Computed values

- trinickel tellurate [#146]: HSEsol magnetic moment 0.20 μB/atom
- HfGeO4 [Cmmm]: PW91 directional harmonic mean hole mass ⟨1/m_h*⟩⁻¹ 1.591 m_0
- AgHf₂ [#139], P = 1.5 GPa: MACE-MPA-0 (machine-learned potential) volume per atom 20.3 Å³ per atom
- C₂SiTi [#186]: optB88-vdW (remark: doubtful: it includes the strain energy of another functional's geometry) E_form -0.22 eV atom⁻¹
- Mo₃S₈W [#25]: rev-vdW-DF2 volume per atom 17.9 Å³ per atom
- GaMgO₄Sc [#160], (0001) biaxial strain, ε = -0.8%: DFT (PBEsol) lattice parameter along the a axis 3.273 Å, cell parameter along the c axis 25.24 Å, density ρ 4.318 g/cc, nearest-neighbor distance averaged over all atoms 1.965 Å, shortest bond length from Ga to its first coordination sphere 1.890 Å, largest Ga–ligand distance in the first coordination shell 1.975 Å
- germanium oxide [#56]: HSE06@PBE calculated minimum direct band gap 5.162 eV; vs experiment: GeO2 (rutile, P42/mnm): band gap 4.68 eV
- InAlN2 [P3m1]: DFT (PBE) lowest zone-center optical phonon frequency (negative if imaginary) 143.7 cm⁻¹
- AlCdInO₄ [#160]: DFT (PBEsol) calculated bandgap energy 1.00 eV
- AgSe₂Tl [#119]: DFT-LDA mean density of states in a window of roughly ±0.2 eV centred on E_F 0.533 states/eV per atom, mean Fermi speed 5.853 10⁵ m/s
- Co₃FeMnPt₃ [#47]: PET-OMat-S (machine-learned potential) (remark: without LO-TO splitting) ω_max(Γ) 249 cm⁻¹
- BeGa2O4 [P21/m], +3.6% biaxial strain in the (001) plane: PET-OMat-S+D3(BJ) (machine-learned potential) lowest zone-center optical phonon frequency (negative if imaginary) 78.29 cm⁻¹
- AuErGaSc [#216]: DFT (PBEsol) magnetic moment 0.65 μB/atom
- Sr4GeBr4 [P-43m]: PET-OMat-S (machine-learned potential) longitudinal wave velocity of the polycrystalline aggregate 2.934 km s⁻¹, speed of sound (shear waves, polycrystal) 1.109 km s⁻¹, θ_D from the mean sound velocity 107.8 K
- yttrium orthoniobate [#13], (010) biaxial strain, ε = -0.75%: DFT (PBE) volume per atom 12.4 Å³ per atom; vs experiment: unstrained YNbO4 (C2/c): volume 12.36 Å³/atom (diffraction)
- WTaS4, sheet: DFT (PBE) WF 5.83 eV
- strontium titanium oxide [#99]: r2SCAN meta-GGA (remark: doubtful) lowest zone-center optical phonon frequency (negative if imaginary) -49.36 cm⁻¹
- Pb₃Si₂Sn₃ [#156]: PET-OMAD-S (machine-learned potential) E_form 0.28 eV atom⁻¹
- SnPtS2Se2, sheet, +1.6% biaxial strain in its plane: PW91 electron affinity (EA) 4.69 eV
- NiP₃W₂ [#12]: DFT (PBE) volume per atom 14.2 Å³ per atom
- GeSi [#194]: DFT (PBEsol) volume per atom 17.6 Å³ per atom
- B2 AuZn [#221], in the unit cell of TiAu: DFT (PBEsol) nearest-neighbor distance averaged over all atoms 2.796 Å, average distance from the Zn site to its 8 nearest neighbors 2.796 Å
- Al₂SeTe [#160]: DFT-LDA E_form -0.51 eV atom⁻¹
- Al2Se2ClBr [Pmm2], -1.2% biaxial strain in the (001) plane: PBEsol+D3(BJ) volume per atom 20.9 Å³ per atom